Calculated properties

MVS gives IrCo₂PtSi₄ (space group Pmmm, #47) (on the lattice of IrCo2NiSi4) a net magnetic moment of 0.20 μB/atom.
DFT-r2SCAN predicts that Lu3Rh2Pt (space group P4/mmm) has a volume of 18.9 Å³/atom.
DFT-r2SCAN predicts that SrCaO4 (space group C2/m) has an elastic Debye temperature of 423.1 K.
MACE-MPA-0 (machine-learned potential) gives Sc₂Ge₂Se₇ (space group C2/m, #12) a shear modulus (Hill average) of 13.08 GPa, a Young's modulus (Hill average) of 35.32 GPa, a Poisson's ratio (Hill average) of 0.350, a longitudinal speed of sound in a polycrystal of 3.684 km/s, a transverse speed of sound in a polycrystal of 1.767 km/s and an elastic Debye temperature of 193.9 K.
vdW-DF2 gives Sc₆Al₂O (space group Fm-3m, #225) (remark: without LO-TO splitting) a highest zone-center phonon frequency of 398 cm-1.
PET-OMat-S (machine-learned potential) predicts that Pd₆Se (space group R-3m, #166) (+1% uniaxial strain along [1-100]) has a volume of 15.7 Å³/atom.
DFT-PBEsol predicts that V₄Mo₃Rh (space group P4/mmm, #123) has a density of states within about 0.2 eV of the Fermi level of 0.922 states/eV per atom.
DFT-HSE06 predicts that MgPb₃S₄ (space group C2/m, #12) has a volume of 24.4 Å³/atom.
optB86b-vdW+U predicts that Ce₂O₂S (space group P-3m1, #164) has a computed band gap of 1.64 eV.
DD-RSH-CAM predicts that C₄₈H₂₀I₄ (space group P-1, #2) has a computed band gap of 3.39 eV.
DFT-PBEsol gives MoW₂Ge (space group Ama2, #40) a volume of 15.0 Å³/atom.
PET-OMat-S (machine-learned potential) gives Pb₃Cd₃SSe₅ (space group P3m1, #156) a formation energy of -0.51 eV/atom.
mBJ predicts that Ba₃PbW₂O₆F₈ (space group P1, #1) (remark: doubtful) has a mean electron effective mass of 2.01 m_e.
DFT-r2SCAN predicts that TiMnCrO₆ (space group P312, #149) (+1.2% shear strain between [0001] and [1-100]) (remark: not the ground state; doubtful: the cells may differ in a second way, such as a distortion that only some of them made, so their differences needn't come from the stated change) has an energy relative to the unstrained cell of -3.193 meV/atom and a shear stress of 0.260 GPa.
HSE12s gives 3R-InAgO₂ (+1.12% shear strain between [1-100] and [11-20]) a computed band gap of 1.85 eV. In experiments on unstrained InAgO2 (3-layer polytype, R-3m), the band gap is 2.05 eV (powder, diffuse reflectance).
DFT-PBEsol gives V₃MoC₄ (space group I4/mmm, #139) (remark: without LO-TO splitting) a highest zone-center phonon frequency of 703 cm-1.
PET-OMat-S (machine-learned potential) predicts that Fe₂NiSn₃ (space group Cmmm, #65) has a lowest optical phonon at the zone centre (negative if imaginary) of 70.16 cm⁻¹.
DFT-r2SCAN predicts that K₂NaTa₃O₉ (space group P-3m1, #164) (-2.4% biaxial strain in the (0001) plane) has a volume of 12.3 Å³/atom.
DFT-HSE06 predicts that InGa5AsSb5 (space group P3m1) (+2.4% uniaxial strain along [0001], other dimensions held) has a computed band gap of 0.38 eV.
DFT-HSE06 predicts that ordered AlP₀.₅As₀.₅ (space group P-4m2, #115) has a computed smallest direct gap of 2.228 eV.
HLE17 gives ordered Cs₀.₅Rb₁.₅PdH₄ (space group P-4, #81) (at 4 GPa) a mean electron effective mass of 1.20 m_e.
SevenNet-l3i5 (machine-learned potential) gives SrMgS₂O₈ (space group R-3, #148) a formation energy of -2.06 eV/atom.
DFT-HSE06 gives Ca4Ni4Pb (space group C2/m) a formation energy of -0.16 eV/atom.
DFT-r2SCAN gives Hf₃Zr₃GaBi₂ (space group P-62m, #189) (+1.5% biaxial strain in the (11-20) plane) a strain normal to the (11-20) plane of -1.136 %.